compound  symmetry  system  functional  result  observed
SnGeO4  Cmmm  -  PBEsol on HSE06 bands with spin–orbit coupling  electron mobility averaged over all directions at 300 K 384.9 cm2/V·s  -
sphalerite (zinc sulfide)  -  at 6 GPa  PBEsol on HSE06 bands with spin–orbit coupling  electron mobility averaged over all directions at 300 K 500.3 cm2/V·s; hole mobility at 300 K averaged over x, y and z 61.03 cm2/V·s  ZnS (sphalerite, F-43m) at ambient pressure: electron mobility = 180 cm²/(V s) (298 K); ZnS (β, zincblende, F-43m) at ambient pressure: hole mobility = 10 cm²/(V s)
BeZnSeTe  P3m1  -0.5% biaxial strain in the (0001) plane  PBEsol on HSE06 bands with spin–orbit coupling  electron mobility averaged over all directions at 300 K 821.5 cm2/V·s; mean electron mobility in the plane of strain at 300 K 802.4 cm2/V·s; out-of-plane component of the electron mobility μn under in-plane strain (300 K) 859.5 cm2/V·s; hole mobility at 300 K averaged over x, y and z 225.4 cm2/V·s; mean in-plane hole mobility at 300 K (plane of strain) 291.1 cm2/V·s; p-type carrier mobility at 300 K, perpendicular to the plane of applied strain 93.80 cm2/V·s  -
zinc telluride (ZnTe)  -  -  PBEsol on HSE06 bands with spin–orbit coupling  electron mobility averaged over all directions at 300 K 1419 cm2/V·s; mean electron mobility in the plane of strain at 300 K 1419 cm2/V·s; out-of-plane component of the electron mobility μn under in-plane strain (300 K) 1419 cm2/V·s; hole mobility at 300 K averaged over x, y and z 167.5 cm2/V·s; mean in-plane hole mobility at 300 K (plane of strain) 167.5 cm2/V·s; p-type carrier mobility at 300 K, perpendicular to the plane of applied strain 167.5 cm2/V·s  electron mobility = 340 cm²/(V s) (298 K), hole mobility = 100 cm²/(V s) (298 K)